compound  space group  case  functional  remark  volume [Å³/atom]  observed
CaPd2Si2  I4/mmm  -  LDA  -  16.7  -
hafnium platinum silicide HfPtSi  No. 216  (111) biaxial strain, ε = +1.5%  vdW-DF-cx  -  18.9  unstrained HfPtSi (Pnma): volume = 15.91 Å³/atom (diffraction)
tungsten vanadium carbide WVC₂  No. 115  -  SCAN  -  12.0  -
zincblende cadmium(II) sulfide  No. 216  -  GGA-PBEsol  -  24.8  volume = 24.81 Å³/atom (diffraction)
hexagonal gallium mononitride  -  at 4 gigapascals  GFN1-xTB (tight binding)  -  12.5  GaN (P63mc) at ambient pressure: volume = 11.52 Å³/atom (diffraction)
beta-sodium azide  -  at 2.5 gigapascals  r²SCAN  -  13.1  -
CuAu-type In₀.₅Ga₀.₅P  -  (001) biaxial strain, ε = +2%  AM05  -  23.2  -
Mg2SiO4  Fd-3m  +2.4% uniaxial strain along [001]  rigid-ion Morse (force field)  -  9.8  unstrained Mg2SiO4 (Fd-3m): volume = 9.36 Å³/atom (diffraction)
ordered Mg₀.₅Zn₀.₅O  No. 123  (110) biaxial strain, ε = +1.6%  LDA  -  9.6  -
BaCuSF  P4/nmm  -  LDA  -  17.7  -
half-Heusler titanium cobalt antimonide  -  -  PET-OMAD-S (machine-learned potential)  -  16.4  -
L12 scandium trialuminide  -  -  GGA-PBEsol  -  16.9  -
α-dilithium oxide  -  (001) biaxial strain, ε = +1%  PET-OMAD-S (machine-learned potential)  -  8.2  unstrained Li2O (Fm-3m): volume = 8.23 Å³/atom (diffraction)
intermetallic AuAg₂In  No. 164  -  AM05  -  18.4  -
body-centered cubic elemental sodium  -  (110) biaxial strain, ε = +0.5%  GGA-PBEsol  doubtful  36.5  unstrained Na (Im-3m): volume = 39.49 Å³/atom (293 K, diffraction)
GaAl3As4  P-43m  -  LDA  -  22.4  -
strontium magnesium nitride SrMg₂N₂  No. 164  -0.8% [112̄0] uniaxial strain  PET-MAD-S 1.6 (machine-learned potential)  -  14.3  -
titanium cadmium carbide Ti₃CdC  No. 221  -  r²SCAN  -  15.1  -
ordered Mg₀.₅Hg₀.₅S  No. 115  (001) biaxial strain, ε = -1%  r²SCAN  -  24.1  -
intermetallic Ag₃Ir  No. 187  -  PET-OMat-S (machine-learned potential)  -  16.6  -
intermetallic AgPt  No. 123  -  LDA  -  15.3  -
cubic indium monophosphide  No. 216  -  GGA-PBE  -  26.4  volume = 25.41 Å³/atom (diffraction)
full-Heusler TiNi₂Sn  -  at 2 gigapascals  LDA  -  13.2  TiNi2Sn (Fm-3m) at ambient pressure: volume = 14.11 Å³/atom (diffraction)
cubic sodium tetraselenoantimonate  -  (001) biaxial strain, ε = +1.5%  GGA-PBEsol  -  25.8  unstrained Na3SbSe4 (I-43m): volume = 26.38 Å³/atom (diffraction)
ordered Mg₀.₅Hg₀.₅Se₀.₅Te₀.₅  No. 160  -  GGA-PBEsol  -  30.5  -
ordered W₀.₅Mo₀.₅  No. 11  -  GGA-PBEsol  -  15.5  -
intermetallic Zr₂Ga  No. 140  -  GGA-PBE  -  20.5  volume = 20.39 Å³/atom (diffraction)
TiMoCo6  P-6m2  -  SevenNet-l3i5 (machine-learned potential)  -  11.5  -
caesium auride (CsAu)  No. 221  -  CHGNet 0.3.0 (machine-learned potential)  -  42.9  volume = 38.71 Å³/atom (diffraction)
intermetallic LaAg  No. 221  -  PET-MAD-S 1.6 (machine-learned potential)  -  27.3  volume = 26.58 Å³/atom (diffraction)
tin cadmium selenide SnCdSe₂  No. 166  -  revPBE  -  26.8  -
A15 Mo₃Al  -  -  GGA-PBEsol  -  14.9  -